Simulation summary

compound & symmetry & case & expt. & functional & remark & result \\
\hline
magnesium nickel oxide (Mg₆NiO₈) & Fm3̄m, no. 225 & at T = 600 K & - & r2SCAN+U & - & κ_L 9.6 W/(m·K); lattice thermal conductivity without isotope scattering 9.8 W/(m·K); phonon thermal conductivity κ_ph in grains of size 100 nm 7.3 W/(m·K); lattice thermal diffusivity α_L 2.4 mm²/s; isochoric heat capacity Cv 3.94 MJ/(m³ K); heat-capacity-weighted anharmonic linewidth-to-frequency ratio in percent 1.8 \\
RuOCl2 & Immm & at 300 K & - & r2SCAN+rVV10 & These force constants put the top of the spectrum at 860 cm⁻¹, where frozen waves give 912, so the fit is doubtful & κ_L 45 W/(m·K); lattice thermal conductivity without isotope scattering 50 W/(m·K); phonon thermal conductivity κ_ph in grains of size 100 nm 24 W/(m·K); lattice thermal diffusivity α_L 24 mm²/s; isochoric heat capacity Cv 1.90 MJ/(m³ K); heat-capacity-weighted anharmonic linewidth-to-frequency ratio in percent 0.56 \\
zirconium palladium indium antimonide (Zr₂Pd₂InSb) & I4̄2d, no. 122 & at T = 300 K & - & r²SCAN & - & κ_ph ∥ a 12 W/(m·K); lattice thermal conductivity κ_l in the b direction 12 W/(m·K); κ_L along c 11 W/(m·K) \\
ZnMnGa4Se8 & C2 & at 600 K & - & r2SCAN+rVV10 & - & κ_L 2.9 W/(m·K); lattice thermal conductivity without isotope scattering 3.0 W/(m·K); phonon thermal conductivity κ_ph in grains of size 100 nm 2.0 W/(m·K); lattice thermal diffusivity α_L 1.7 mm²/s; isochoric heat capacity Cv 1.69 MJ/(m³ K); heat-capacity-weighted anharmonic linewidth-to-frequency ratio in percent 2.0 \\
CuTbB₅O₁₀ & Ibam, no. 72 & at T = 300 K & - & r²SCAN & - & κ_ph ∥ a 2.8 W/(m·K); lattice thermal conductivity κ_l in the b direction 4.7 W/(m·K); κ_L along c 7.9 W/(m·K) \\
calcium ferrite-type Al₂MgO₄ & Pnma, no. 62 & at T = 600 K & - & r²SCAN & - & κ_ph ∥ a 3.5 W/(m·K); lattice thermal conductivity κ_l in the b direction 8.6 W/(m·K); κ_L along c 3.8 W/(m·K) \\
shimazakiite-4O (Ca₂B₂O₅) & - & at T = 600 K & - & r²SCAN & - & κ_ph ∥ a 2.3 W/(m·K); lattice thermal conductivity κ_l in the b direction 1.9 W/(m·K); κ_L along c 1.7 W/(m·K) \\
YMoN3 & Cmcm & at 600 K & - & r²SCAN & - & κ_ph ∥ a 9.6 W/(m·K); lattice thermal conductivity κ_l in the b direction 3.8 W/(m·K); κ_L along c 7.3 W/(m·K) \\
magnesium zinc antimonide (Mg₂ZnSb₂) & Ibam, no. 72 & at T = 300 K & - & r²SCAN & metallic, and in good metals electrons carry most of the heat; the lattice part leaves out scattering by electrons, so may be too high & κ_ph ∥ a 1.5 W/(m·K); lattice thermal conductivity κ_l in the b direction 1.0 W/(m·K); κ_L along c 1.4 W/(m·K) \\
cubic SnBaO₃ & Pm3̄m, no. 221 & at T = 300 K & thermal conductivity 13.2 W/(m K) (single crystal, 300 K, 3-omega) & r²SCAN & - & κ_L 8.5 W/(m·K); lattice thermal conductivity without isotope scattering 8.6 W/(m·K); phonon thermal conductivity κ_ph in grains of size 100 nm 6.2 W/(m·K); lattice thermal diffusivity α_L 3.5 mm²/s; isochoric heat capacity Cv 2.43 MJ/(m³ K); heat-capacity-weighted anharmonic linewidth-to-frequency ratio in percent 2.3 \\
fluorite CdF₂ & Fm3̄m, no. 225 & at T = 300 K & thermal conductivity 4.4 W/(m K) (300 K, steady-state longitudinal heat flow) & r²SCAN & - & κ_L 4.5 W/(m·K); lattice thermal conductivity without isotope scattering 4.5 W/(m·K); phonon thermal conductivity κ_ph in grains of size 100 nm 4.0 W/(m·K); lattice thermal diffusivity α_L 1.6 mm²/s; isochoric heat capacity Cv 2.84 MJ/(m³ K); heat-capacity-weighted anharmonic linewidth-to-frequency ratio in percent 7.2 \\
cobalt uranium oxide (CoU₂O₆) & P321, no. 150 & at T = 300 K & - & r2SCAN+U & - & κ_L 5.0 W/(m·K); lattice thermal conductivity without isotope scattering 5.0 W/(m·K); phonon thermal conductivity κ_ph in grains of size 100 nm 3.3 W/(m·K); lattice thermal diffusivity α_L 2.0 mm²/s; isochoric heat capacity Cv 2.55 MJ/(m³ K); heat-capacity-weighted anharmonic linewidth-to-frequency ratio in percent 2.2 \\